MACE-MPA-0 (machine-learned potential) predicts that Al3BiO6 [R3] has a volume of 10.3 Å³/atom. GGA-PBE gives HfSiO4 [Cmmm] a volume of 10.4 Å³/atom. In experiments on HfSiO4 (I41/amd), the volume is 10.73 Å³/atom (diffraction). PBE+D3 gives a neutral As vacancy (next to 4 Ga) in Ga2AlAs3 [P3m1] (24-atom cell) (remark: doubtful: the moment doesn't fit the electron count, so bands are partly filled on this k-mesh) a net spin moment of the cell of 0.776 μB and a largest spin moment on one atom of 0.106 μB. TPSS predicts that a rocksalt LiCl(110) slab [Fm-3m] (14.3 Å film) (remark: doubtful: it includes the strain energy of another functional's geometry) has a surface energy of 0.30 J/m2. GGA-PBE predicts that K3SbO4 [P2/c] (remark: doubtful: it includes the strain energy of another functional's geometry) has an energy of formation of -1.43 eV/atom. PBE+D3(BJ) gives NbW3Se3STe4 [Pm] (remark: doubtful) a density of states within about 0.4 eV of the Fermi level of 0.309 states/eV per atom. GGA-PBE predicts that a neutral N vacancy in AlN (36-atom cell) has a mean outward shift of the defect site's first shell of neighbours of -0.024 Å and a largest shift of a host atom of 0.031 Å. PBE+U+D3(BJ) gives a Cu2InAlO4(11-20) slab [P-3m1] (4.7 Å film) (remark: doubtful: it includes the strain energy of another functional's geometry) a surface energy of 1.33 J/m2. revTPSS predicts that Ni (remark: doubtful: the cell isn't fully relaxed) has a computed band gap of 0.00 eV. When it is measured, the band gap is 0 eV (a metal, no gap). GGA-PBEsol predicts that a neutral Cu vacancy in ZrCuSi2 [P4/nmm] (32-atom cell, from the pure elements) has a defect formation energy of 1.55 eV. PBE+D3(BJ) predicts that a Ga2S2Te(100) slab [I41md] (7.2 Å film) (remark: doubtful: it includes the strain energy of another functional's geometry) has a surface energy of 0.51 J/m2. DFT-LDA gives an AlNbN2(11-20) slab [R-3m] (8.6 Å film) a mean distance to the nearest neighbour of 1.989 Å, a distance between the film's outermost nuclei of 7.175 Å and a shortest distance between two atoms of 1.895 Å.